Computed values

Formula; Space group; Case; Method; Remark; Mean atomic volume [Å³ per atom]; measured
WNbTa4; C2/m; biaxially strained by +1.6% in the (010) plane; r2SCAN+D3(BJ); -; 17.7; -
tungstenite (tungsten disulphide); P63/mmc; -; GFN1-xTB (tight binding); doubtful: it relaxed to a cell whose proportions differ from the given one's by over 8%; 17.1; volume 17.68 Å³/atom (diffraction)
AuLaSrSTe2; Cmcm; -; r2SCAN+rVV10; -; 28.8; -
Al3P2Sb; I-4m2; -; r2SCAN meta-GGA; -; 23.2; -